HfNi<sub>6</sub>Al (P-6m2); r²SCAN+rVV10; volume: 11.7 Å³ per atom
RuIr3 (I4/mmm); PET-MAD-S 1.6 (machine-learned potential); volume: 14.1 Å³ per atom
InGe (P4/mmm); DFT-PBEsol; volume: 21.8 Å³ per atom
Rb<sub>3</sub>TeH (Pm-3m); hybrid DFT (HSE06); volume: 35.7 Å³ per atom
LiHgSeI (R3m); DFT (r2SCAN); volume: 30.9 Å³ per atom
FeSi<sub>4</sub> (Fmmm); PET-OMat-S (machine-learned potential); volume: 14.3 Å³ per atom
MgZnO2 (P-4m2), -1% biaxial strain in the (001) plane; DFT (r2SCAN); volume: 11.8 Å³ per atom
W2Nb4C5Si (P3m1); DFT (r2SCAN); volume: 11.9 Å³ per atom
Hf<sub>4</sub>CuGa (I422); MACE-MPA-0 (machine-learned potential); volume: 19.2 Å³ per atom
Mn<sub>3</sub>ReGa<sub>4</sub>Si<sub>4</sub> (I4mm); HISS; volume: 12.3 Å³ per atom
W<sub>3</sub>SnS<sub>6</sub>Se<sub>2</sub> (P3m1); HSE06+D3(BJ); volume: 18.3 Å³ per atom
ScTaO<sub>4</sub> (I-4m2), -2.25% uniaxial strain along [001]; PET-OMAD-S (machine-learned potential); volume: 12.9 Å³ per atom
θ-MnN (I4/mmm); optPBE-vdW; volume: 9.0 Å³ per atom
wurtzite CdTe, +2% biaxial strain in the (11-20) plane; Stillinger-Weber (force field); volume: 35.3 Å³ per atom; vs experimental value: unstrained CdTe (F-43m): volume = 34.01 Å³/atom (diffraction)
L12 NbRu<sub>3</sub>, +1% uniaxial strain along [001]; DFT (LDA); volume: 14.1 Å³ per atom
high-pressure δ-V<sub>2</sub>O<sub>5</sub>; DFT-PBEsol; volume: 10.1 Å³ per atom; vs experimental value: V2O5 (Pmmn): volume = 12.65 Å³/atom (diffraction)
Ag<sub>2</sub>Co<sub>5</sub> (I4/mmm); DFT-PBEsol; volume: 12.3 Å³ per atom
GeSi<sub>2</sub>C<sub>2</sub>Sn (P3m1); DFT (r2SCAN); volume: 15.6 Å³ per atom
Ra<sub>2</sub>LaMoO<sub>6</sub> (Fm-3m), -1.5% biaxial strain in the (001) plane; r²SCAN+SOC; volume: 16.1 Å³ per atom
CuPt-ordered InAlP<sub>2</sub>, at 4 GPa; SevenNet-0 (machine-learned potential); volume: 22.3 Å³ per atom
Sc2ZrIn (P4/mmm), -1% biaxial strain in the (001) plane; mBEEF; volume: 23.0 Å³ per atom
PtGe (P2<sub>1</sub>3); DFT (LDA); volume: 15.8 Å³ per atom; vs experimental value: PtGe (Pnma): volume = 16.14 Å³/atom (diffraction)
AgGaCl3Br (P1), +1% uniaxial strain along [100]; DFT-PBEsol; volume: 29.7 Å³ per atom
In<sub>2</sub>GaAl<sub>3</sub>Sb<sub>6</sub> (P3m1); SOGGA; volume: 30.6 Å³ per atom
Ag<sub>2</sub>Cd<sub>2</sub>I<sub>5</sub>Cl (Cm); DFT (r2SCAN); volume: 35.9 Å³ per atom
Na2CaGeCl6 (R3), at 0.5 GPa; MACE-MPA-0 (machine-learned potential); volume: 26.2 Å³ per atom
Y<sub>3</sub>SbSe<sub>2</sub> (Immm); DFT (r2SCAN); volume: 25.9 Å³ per atom
Zr2Ga (P63/mmc); vdW-DF-cx; volume: 19.4 Å³ per atom; vs experimental value: Zr2Ga (I4/mcm): volume = 20.39 Å³/atom (diffraction)
Zr<sub>2</sub>VAl<sub>3</sub> (R-3m), +2.4% uniaxial strain along [0001]; hybrid DFT (HSE06); volume: 18.1 Å³ per atom
Sr2SSe (P4/mmm); PET-OMat-S (machine-learned potential); volume: 29.6 Å³ per atom
HfCuSi<sub>2</sub> (P4/nmm), -2.4% biaxial strain in the (001) plane; PET-OMat-S (machine-learned potential); volume: 14.9 Å³ per atom
La<sub>2</sub>CoNiO<sub>6</sub> (R-3); HSEsol; volume: 11.0 Å³ per atom